DFT (LDA) predicts that Bi substituting for Ti in TiGeO4 (space group Pnc2) (1 in 4) has a substitution energy of 8.58 eV. PBEsol+D3 gives a 2D form of SiP an electron affinity of 3.86 eV. When BN (hexagonal (h-BN), P63/mmc) is measured, the smallest direct gap is 6.45 eV (film, doped, 300 K, photocurrent excitation spectroscopy). DFT (r2SCAN) predicts that a 2D form of BN (space group Fmm2, #42) (number of layers: 4) has a theoretical smallest direct gap of 4.666 eV. DFT-PBEsol predicts that Na4Ni2AlGaF14 (space group C2/m, #12) (remark: not the ground state; doubtful) has a hole mass (harmonic mean over directions) of 7.654 m_e.